[DFT-r2SCAN] PbReO4Cl [Pmn21]: elastic constant (C44) = 19.2 GPa, elastic constant (C55) = 14.3 GPa, elastic constant (C66) = 9.5 GPa
[DFT-r2SCAN] LaPtSi2 [Cmcm]: rms displacement at 298 K (Si, a) = 0.088 Å, rms displacement at 298 K (Si, b) = 0.071 Å, rms displacement at 298 K (Si, c) = 0.077 Å
[DFT-PBEsol] CuAl2-type FeSn2: current weighted mean free path at 300 K = 19 nm, size of the currents spin polarisation = 0.0 %
[r2SCAN with spin–orbit coupling] Rb2LiVO4 [Cmc21], CB electrons (remark: The electrons are so heavy that they may hop rather than move in bands, which the calculation assumes): Seebeck coefficient at 300 K (doping 1e+18 per cm³) = -756 μV/K, Seebeck coefficient at 300 K (doping 1e+19 per cm³) = -557 μV/K, Seebeck coefficient at 300 K (doping 1e+20 per cm³) = -360 μV/K, Seebeck coefficient at 300 K (doping 1e+21 per cm³) = -169 μV/K
[r2SCAN+U] Sr2FeO3Cl [P4/nmm], at 600 K: median speed (heat carriers along the worst direction) = 1.7 km/s, median lifetime (heat carriers along the worst direction) = 5.7 ps
[DFT-r2SCAN] KYO2 [R-3m]: rms displacement along one axis at 0 K (K) = 0.057 Å, rms displacement along one axis at 0 K (Y) = 0.035 Å, rms displacement along one axis at 0 K (O) = 0.057 Å
[DFT-r2SCAN] LiNbO2 [R3m] (remark: without LO-TO splitting): highest zone-center phonon = 637 cm-1
[DFT-r2SCAN] Sr2CuO3 [Immm]: highest phonon frequency = 562 cm-1, highest longitudinal phonon frequency at gamma = 560 cm-1, mean phonon frequency = 264 cm-1, Debye temperature of the mean phonon frequency = 506 K, widest phonon gap = 0 cm-1, zero point energy = 49.1 meV/atom [observed: Debye temperature = 441 K (calorimetric, relaxation calorimetry)]
[DFT-r2SCAN] BaAl2Sb2O7 [R32], for T = 300 K: median free path (heat carriers) = 16 nm, median speed (heat carriers) = 2.1 km/s, median lifetime (heat carriers) = 7.5 ps
[r2SCAN+rVV10] MgGaAlTe2Se2 [P1]: mean on site force constant (Mg) = 86 N/m, mean on site force constant (Ga) = 142 N/m, mean on site force constant (Al) = 154 N/m, mean on site force constant (Te) = 114 N/m, mean on site force constant (Se) = 121 N/m
[DFT-r2SCAN] Zr2FePtSb2 [I-42d], at 600 K: lattice thermal conductivity = 4.7 W/(m K), isotopically pure lattice thermal conductivity = 4.8 W/(m K), lattice thermal conductivity in 100 nm grains = 3.5 W/(m K), lattice thermal diffusivity = 2.3 mm²/s, isochoric heat capacity = 2.02 MJ/(m³ K), heat capacity weighted anharmonic linewidth percent of frequency = 1.2
[DFT-r2SCAN] Ag2CdSiS4 [I-42m]: largest shear thickness coupling k2 = 6.4 %, largest clamped film e31f = 0.40 C/m², largest harvesting figure = 2.0 GPa